First-principles data

ordered WS0.5Se1.5 in #156 / HSE06@PBE / calculated direct band gap 1.848 eV
FePtPdNi in Pmm2 / PBE / mean atomic volume 13.6 A^3/atom
CdMgO6Sn2 in #31, +0.75% equibiaxial strain in (001) / PBEsol / maximum first-shell bond length around oxygen 2.431 Å / strain perpendicular to the (001) plane -0.659 %
rhombohedral KNbO3 / mBJ (remark: doubtful) / harmonic mean of the directional hole effective masses 1.882 m₀
MoO6V3 in #146, +1.6% equibiaxial strain in (0001) / PET-OMat-S (machine-learned potential) / energy difference ΔE with respect to the unstrained lattice 4.923 meV per atom / mean in-plane stress (negative in compression) 4.389 GPa
Al3InO8Zn2 in #8 / PBE / mean atomic volume 10.8 A^3/atom
PbSr3F8 in C2/m / PET-MAD-S 1.6 (machine-learned potential) / isotropic shear modulus μ (Hill approximation) 33.09 GPa / aggregate Young's modulus Y (VRH) 86.45 GPa / isotropic Poisson ratio (VRH) 0.306 / isotropic aggregate VP 4.765 km/s / vt (polycrystal) 2.518 km/s / θD^el 329.2 K
GaP, +2% equibiaxial strain in (110) / GLLB-SC / conduction-band effective mass 0.21 m₀; vs measured: GaP (F-43m): electron mass = 0.25 m_e (n-type, cyclotron mass, B along [100], pulsed-field cyclotron resonance)
HfSrZn2 in #123, -1% axial strain in the [001] direction / PBE / mean atomic volume 22.5 A^3/atom
PdSb in #216 / SCAN (remark: doubtful: it includes the strain energy of another functional's geometry) / energy relative to the P63/mmc phase 355.4 meV per atom
CdHgSSe in #160, -1.5% axial strain in the [0001] direction / PBEsol / average lateral strain 0.478 %
CNRuTa in #186 / revTPSS (remark: doubtful: it includes the strain energy of another functional's geometry) / E_f 0.01 eV per atom
Cd6S3Se2Te in #157, +3% axial strain in the [1-100] direction / PBE / calculated bandgap energy 0.44 eV
Al2PAs in Cm / PBEsol / harmonic mean of the directional hole effective masses 0.289 m₀
Al3Ga2InP6 in #8 / HSE06@PBE / calculated bandgap energy 2.19 eV
Nb2O5 in #55 / LAK / calculated direct band gap 3.113 eV; vs measured: Nb2O5 (orthorhombic T-phase, Pbam): band gap = 3.42 eV (powder, UV-vis spectroscopy)